Computed values

Within r²SCAN, Ti3BO (Cmcm, no. 63) is found to have a V/N of 11.5 Å³/atom. Within r²SCAN, CaLa3Mg5 (Immm) is found to have a V/N of 30.6 Å³/atom. Ge2Si (P-1, no. 2) was studied in r²SCAN, where its V/N equals 21.8 Å³/atom. Within r²SCAN, Pd3H2 (P-3m1, no. 164) is found to have a V/N of 10.0 Å³/atom. Within HSE06, La5P3Te (C2/m, no. 12) is found to have a V/N of 30.3 Å³/atom. Within r²SCAN+U+rVV10, V2WO7 (P21) is found to have a V/N of 10.6 Å³/atom. Within r²SCAN+U, CoBO3 (R-3c) is found to have a V/N of 7.8 Å³/atom. Within r²SCAN+U, LiNbO3-type gallium iron oxide (R3c, no. 161) is found to have a V/N of 9.9 Å³/atom. SnSe3 (P1, no. 1) was studied in r²SCAN+rVV10, where its V/N equals 26.9 Å³/atom. Within r²SCAN, Mo13Si2 (Pnnm, no. 58) (spin-unpolarized) is found to have a V/N of 15.3 Å³/atom. BaSr2MoSe6 (Pca2_1, no. 29) was studied in r²SCAN, where its V/N equals 29.3 Å³/atom. Within r²SCAN, LaHf4Mo2 (Pm, no. 6) is found to have a V/N of 22.6 Å³/atom. Within r²SCAN, Ti3GaB8 (P6/mmm, no. 191) is found to have a V/N of 8.6 Å³/atom. In2GaTe4Br (C2, no. 5) was studied in r²SCAN+rVV10, where its V/N equals 35.0 Å³/atom. YCr2Se4 (I4_1/amd, no. 141) was studied in r²SCAN, where its V/N equals 22.2 Å³/atom. AgVNO5 (P-1) was studied in r²SCAN+U+rVV10, where its V/N equals 12.1 Å³/atom. Within r²SCAN, HfFe4P2 (P4_2/mnm, no. 136) is found to have a V/N of 12.7 Å³/atom. YMo4N5 (Pmma, no. 51) was studied in r²SCAN+rVV10, where its V/N equals 12.0 Å³/atom. Mn3ZrS5 (C2/m, no. 12) was studied in r²SCAN+rVV10, where its V/N equals 17.8 Å³/atom. Within r²SCAN, BaCrMoTe4 (P-1, no. 2) is found to have a V/N of 30.3 Å³/atom. Within r²SCAN+rVV10, HgPd3Te4 (C2/m, no. 12) is found to have a V/N of 25.4 Å³/atom. Within r²SCAN, ZnGa2TiO6 (Pna2_1, no. 33) is found to have a V/N of 10.4 Å³/atom. La2MgSi2 (P4/mbm) (no spin) was studied in r²SCAN, where its V/N equals 25.5 Å³/atom. Within r²SCAN, B (elemental boron) (C2/m, no. 12) (spin-unpolarized) is found to have a V/N of 7.3 Å³/atom. In the lab, B (R-3m) shows a volume of 7.32 Å³/atom (diffraction).